According to r2SCAN+rVV10, β-InSe has a calculated minimum vertical gap between the valence and conduction bands of 0.85 eV. As measured, InSe (P63/mmc) has a band gap of 1.34 eV (12 K, photoluminescence).